Simulation summary

With rMS-RPBEl, we obtain for GaFeY (P4/nmm) a volume of 19.1 Å³ per atom.

Calculations on BiFeLaBaO6 (Cm) with SevenNet-0 (machine-learned potential) yield a volume of 14.8 Å³ per atom.

With MACE-MPA-0 (machine-learned potential), we obtain for barium manganese arsenide (I4/mmm) (-1% biaxial strain in the (100) plane) a volume of 20.2 Å³ per atom.

Experiment gives Sr2CuF6 (Cmce) a volume of 14.88 Å³/atom (diffraction). With PET-OMat-S (machine-learned potential), we obtain for Sr2CuF6 (Cmce) a volume of 15.5 Å³ per atom.

Calculations on Ag7Ir (Fm-3m) (at 3 GPa) with CHGNet 0.3.0 (machine-learned potential) yield a volume of 17.0 Å³ per atom.

Calculations on Zn3Hg2MgSe6 (Pmm2) (at 2 GPa) with HSE06 yield a volume of 24.8 Å³ per atom.

Calculations on MgBi2O6 (P42/mnm) with SOGGA yield a volume of 12.8 Å³ per atom.

In the lab, SeO2 (P42/mbc) shows a volume of 14.75 Å³/atom (286 K, diffraction). Calculations on SeO2 (P212121) with HSE06+D3 yield a volume of 15.1 Å³ per atom.

Calculations on PtTaS2Te2 (P2/m) with r2SCAN+rVV10 yield a volume of 24.4 Å³ per atom.

With r2SCAN+rVV10, we obtain for CuAgSe6 (C2/m) a volume of 24.4 Å³ per atom.

With PET-OMat-S (machine-learned potential), we obtain for PtCo4Ni3 (P3m1) a volume of 11.7 Å³ per atom.

Calculations on CoZrSi (Pnma) (-1.2% biaxial strain in the (010) plane) with r2SCAN+rVV10 yield a volume of 14.3 Å³ per atom.